First-principles data

compound, space group, system, observed, method, remark, result
Ba2Nd2Cu2Ti2O11, P4/mmm, -, -, r2SCAN+U, 4f levels left out, convex hull distance ΔE_hull 0.0 meV per atom; density 6.59 g/cc; total magnetic moment without the 4f contribution 0.00 μB per formula unit
intermetallic Fe2Pt, C2/m, -, -, r²SCAN, -, Pt atomic magnetic moment μ(Pt) 0.45 μ_B
V4O3F9, P1, -, -, r2SCAN+U shifted to the HSE06 gap, -, calculated excess of the optical onset over the energy gap 0.41 eV; absorption threshold for vertical transitions at α = 10 μm⁻¹ 2.98 eV; direct contribution to the absorption coefficient at 589 nm 0.00 per μm; ideal solar cell efficiency for a 0.5 μm thick absorber with direct absorption only 9.7 %
Ba3Pd4Bi2Sb2 (barium palladium bismuth antimonide), P-3m1, -, -, r2SCAN+rVV10, -, bismuth electric field gradient (V_zz) -9.59 ×10²¹ V/m²; quadrupole asymmetry parameter for bismuth 0.00; abs(C_Q) for Bi 97.9 MHz; highest NQR transition frequency for Bi 16.3 MHz; antimony electric field gradient (V_zz) -15.5 ×10²¹ V/m²; quadrupole asymmetry parameter for antimony 0.00
BaGaB4O8(OH)·H2O, P-1, -, -, r²SCAN, -, convex hull distance ΔE_hull 1 meV per atom; cohesive energy of the solid 5.73 eV/atom; density 3.35 g/cc
KCr5Te8 (potassium chromium telluride), C2/m, -, -, r2SCAN+rVV10, -, Drude plasma energy ħΩ_p 0.94 eV; root-mean-square Fermi velocity 1.86 ×10⁵ m/s; ρ·λ 114 ×10⁻¹⁶ Ω m²; lowest Drude plasma frequency 0.68 eV; largest principal value of ω_p 1.12 eV; ρλ product along the best axis 86.8 ×10⁻¹⁶ Ω m²
La2Ru3, Cmce, 99Ru Mössbauer spectrum, -, r²SCAN, -, site-averaged isomer shift δ_IS (rel. to Ru metal) 0.22 mm/s
UOCl, R-3m, -, -, r2SCAN+rVV10, -, absolute local spin moment on U including SOC 2.01 μ_B; spin contribution to the total magnetic moment with SOC 0.00 μB per formula unit
cubic diamond (C), -, -, band gap 5.5 eV (diamond), GW (G0W0@r2SCAN), -, calculated band gap E_g 5.76 eV
C21H15BrO, Cc, -, -, r2SCAN+rVV10 shifted to the HSE06 gap, -, refractive index along the b axis at 589 nm 1.64; refractive index at 589 nm nearly normal to the ab plane 1.98; n(589 nm) at 8° from the a axis 2.68
intermetallic BaCaZn, I4mm, -, -, r²SCAN, -, Zn atomic magnetic moment μ(Zn) 0.05 μ_B
AgTeS2O8, C2/m, -, -, r2SCAN+rVV10 shifted to the HSE06 gap, -, static index of refraction (electronic only) 1.93; electronic part of the relative permittivity (ε_el) 3.72; RI at 589 nm 2.06; birefringence in the long-wavelength limit 0.244; birefringence at 589 nm 0.266; absorption threshold for vertical transitions at α = 1 μm⁻¹ 2.34 eV